{"compound": "Mo2NbCN2", "space_group": "P3m1", "system": "shear strain of +3% between the [0001] and [11-20] directions", "method": "DFT (PBE)", "nearest-neighbor distance averaged over all atoms [angstrom]": 2.160, "smallest first-neighbour distance of molybdenum [angstrom]": 2.140, "maximum first-shell Mo–neighbour separation r_max [angstrom]": 2.247}
{"compound": "CrMoB8", "space_group": "C2/m", "method": "PET-OMat-S (machine-learned potential)", "remark": "without LO-TO splitting", "highest-frequency Γ mode without LO–TO splitting [cm-1]": 866}
{"compound": "Fe3Sb", "space_group": "Pm-3m", "method": "DFT (PBEsol)", "E_f [eV atom⁻¹]": 0.12}
{"compound": "ordered In0.5Ga0.5Sb", "space_group": "P3m1", "system": "shear strain of +4.5% between the [11-20] and [1-100] directions", "method": "r2SCAN meta-GGA", "remark": "without LO-TO splitting", "highest-frequency Γ mode without LO–TO splitting [cm-1]": 208}
{"compound": "NiCoSi2", "space_group": "P21", "system": "uniaxial [100] strain of -3%", "method": "revPBE", "electronic density of states near the Fermi level (within about 0.2 eV) [states/eV per atom]": 0.393}
{"compound": "CdZn2Te3", "space_group": "Cm", "system": "Cm order with 44% unlike pairs", "method": "Stillinger-Weber (force field)", "remark": "without LO-TO splitting", "highest-frequency Γ mode without LO–TO splitting [cm-1]": 271}
{"compound": "ordered Mg0.5Zn0.5O", "space_group": "Pmn21", "method": "revPBE+D3", "calculated min. direct gap [eV]": 2.004, "expt.": "Mg0.5Zn0.5O (alloy, P63mc): band gap = 4.5 eV (film)"}
{"compound": "BiSbTe3", "system": "nanosheet, in-plane uniaxial ε = +1.5%, ⊥ shortest lattice translation", "method": "HSE06@PBE", "calculated min. direct gap [eV]": 1.308}
{"compound": "PbAu2P2", "space_group": "Cmcm", "system": "+0.75% biaxial strain parallel to (001)", "method": "DFT (PBEsol)", "atomic volume [Å³/atom]": 20.8, "expt.": "unstrained PbAu2P2 (Cmcm): volume = 20.64 Å³/atom (diffraction)"}
{"compound": "Zr2HfSiO8", "space_group": "Pm", "method": "HSE06 hybrid DFT", "calculated Eg [eV]": 4.47}
{"compound": "NbHfO4", "space_group": "I-4m2", "method": "SevenNet-l3i5 (machine-learned potential)", "Voigt–Reuss–Hill shear modulus [GPa]": 28.76, "Hill-averaged Young's modulus [GPa]": 81.80, "single-crystal elastic constant C11 [GPa]": 260.2, "single-crystal elastic constant C12 [GPa]": 190.4, "single-crystal elastic constant C13 [GPa]": 143.4, "single-crystal elastic constant C33 [GPa]": 175.6}
{"compound": "Ga2InSb3", "space_group": "Imm2", "method": "DFT (PBE)", "atomic volume [Å³/atom]": 32.1}